Calculated properties

- β-ZrSi [Cmcm], gold substituting for silicon (AuSi), site fraction 1/12: DFT (LDA) (remark: doubtful: it includes the strain energy of another functional's geometry) ΔE_sub 1.0 eV
- Cd2Zn3S3Se2 [Imm2], (100) surface, 7.9 Å film: DFT (r2SCAN) γ_surf 0.4 J m⁻²
- Sc7BiTe2Se2 [P1], closely spaced dopants: DFT (LDA) density of states within about 0.4 eV of the Fermi energy 0.930 states/eV per atom
- NbIrCu4 [F-43m]: HISS (remark: doubtful: the average over energy may be far from the value at the Fermi level itself, and can even change the other way) density of states within about 0.4 eV of the Fermi energy 0.119 states/eV per atom
- Cu3PSe4 [I-42m]: hybrid DFT (HSE06) theoretical widest gap in the density of states around EF 1.276 eV, theoretical gap between the highest occupied and lowest unoccupied levels 1.276 eV; vs experiment: Cu3PSe4 (Pmn21): band gap 1.35 eV (optical band gap)
- In2AsSb [Pmc2_1], (110) surface, 11.6-Å-thick slab: HSEsol ionization energy 5.1 eV
- HfPtCuIn [F-43m]: hybrid DFT (HSE06) (remark: doubtful: it includes the strain energy of another functional's geometry) heat of formation -0.7 eV atom⁻¹
- argyrodite Li6PO5Cl, neutral lithium vacancy (VLi), 52-site supercell: DFT-PBEsol total spin magnetic moment of the cell 1 μ_B, highest spin moment of any atom 0.462 μ_B
- Ti4C2GeSn [P-6m2], magnesium substituting for tin (MgSn), site fraction 1/4: MACE-MPA-0 (machine-learned potential) ΔE_sub 0.8 eV
- RbKN4 [C2/m], (010) surface, 6.7-Å-thick slab: DFT (r2SCAN) work function φ 1.2 eV
- Y6ScInN8 [P2/m], silicon substituting for nitrogen (SiN) (site 3 of 4), site fraction 1/16: r2SCAN+D3(BJ) ΔE_sub 5.5 eV
- α-MoB2 [P6/mmm], Cr substituting for Mo, 1 in 8: DFT (r2SCAN) (remark: doubtful) total spin magnetic moment of the cell 2.522 μ_B
- Te [Pm-3m], (311) surface, 10.5-Å-thick slab: hybrid DFT (HSE06) theoretical E_gap 0.0 eV; vs experiment: bulk Te (P3121): band gap 0.34 eV (crystalline Te)
- TaSn2Pt2Se10 [P-3m1]: HSE06+D3(BJ) density of states within about 0.4 eV of the Fermi energy 0.149 states/eV per atom
- Rh2ZnB [Cmcm]: DFT-PBEsol Debye temperature derived from elastic moduli 438.4 K
- Ba3ScHf2O9 [P-3m1], neutral barium vacancy (VBa) (site 1 of 2), 30-atom cell, μi = μi(pure element): SCAN+rVV10 (remark: doubtful: it includes the strain energy of another functional's geometry) formation enthalpy 10.5 eV
- InAlN2 [Pmn21], neutral In vacancy (site 1 of 2), 32-atom cell, from the pure elements: DFT-PBEsol formation enthalpy 6.1 eV
- Pd2Ag7 [P-62m], neutral palladium on the silver site (PdAg) (13-fold site), 27-atom host supercell, Ag-rich regime: DFT-PBEsol formation enthalpy -0.1 eV
- Mg2Sc3Ag3 [P-1], neutral magnesium on the silver site (MgAg) (8-fold site), 32-site supercell: WC density of states within about 0.4 eV of the Fermi energy 0.893 states/eV per atom
- Sc4GaAlN2 [P-6m2], (11-20) surface, 8.0-Å-thick slab: DFT (r2SCAN) avg. NN distance rNN 2.268 Å, vertical distance between the film's topmost and bottommost nuclei 6.350 Å, shortest interatomic distance d_min 2.054 Å
- As4S3Te3, sheet: HSE06@PBE (remark: doubtful) electron affinity χ 4.8 eV
- NbW3Se7Te [P3m1], neutral tungsten vacancy (VW) (site 2 of 3), 48-site supercell: r2SCAN+rVV10 density of states within about 0.4 eV of the Fermi energy 0.307 states/eV per atom
- YbFe2Ge2 [I4/mmm]: DFT (r2SCAN) (remark: doubtful) density of states within about 0.4 eV of the Fermi energy 2.394 states/eV per atom, spin polarisation in the vicinity of the Fermi level -0.22 %
- Y2ScN3 [Cmc2_1], neutral yttrium vacancy (VY), 36-atom cell, μi = μi(pure element): hybrid DFT (HSE06) (remark: doubtful: it includes the strain energy of another functional's geometry) formation enthalpy 10.9 eV
- MoIr3 [P6_3/mmc], platinum substituting for iridium (PtIr), site fraction 1/18: WC density of states within about 0.4 eV of the Fermi energy 0.674 states/eV per atom
- NbCrTe5 [P2_1/m], (010) surface, 9.3-Å-thick slab: DFT-PBEsol density of states within about 0.2 eV of the Fermi energy 0.508 states/eV per atom, spin polarisation in the vicinity of the Fermi level 37.43 %, highest spin moment of any atom 3.027 μ_B
- In2AlGa3As4Sb2 [P1]: DFT-PBEsol (remark: doubtful: it relaxed to a cell whose proportions differ from the given one's by over 8%) modulus of rigidity (Hill average) 31.86 GPa, Young's modulus (Voigt–Reuss–Hill average) 80.75 GPa, ω_max(Γ) of the simulation cell 337.7 cm⁻¹, excess enthalpy over a mechanical mixture of Cm InAl2As2Sb and Cm InGa2As2Sb -1.688 meV/atom, Poisson's ratio (Hill) 0.267, calculated Vickers hardness (empirical relation) 4.811 GPa
- W3MoMn8 [P3m1], neutral tungsten on the manganese site (WMn) (site 1 of 4), 36-atom cell, μi = μi(pure element): MACE-MPA-0 (machine-learned potential) formation enthalpy 1.0 eV
- Cu4I3Cl [P-43m]: DFT-PBEsol atomic volume 24 Å3/atom
- FrK2As [Fm-3m], (110) surface, 11.7 Å film: r2SCAN+D4 theoretical direct band gap 0.362 eV
- Zr5Sb3S [P-31m], neutral sulfur vacancy (VS), 54-site supercell: vdW-DF-C09 density of states within about 0.4 eV of the Fermi energy 0.559 states/eV per atom
- MnHgC4N4Se4 [I-4]: hybrid DFT (HSE06) (remark: doubtful: the cell isn't fully relaxed) theoretical widest gap in the density of states around EF 3.412 eV, theoretical gap between the highest occupied and lowest unoccupied levels 3.412 eV, highest spin moment of any atom 4.258 μ_B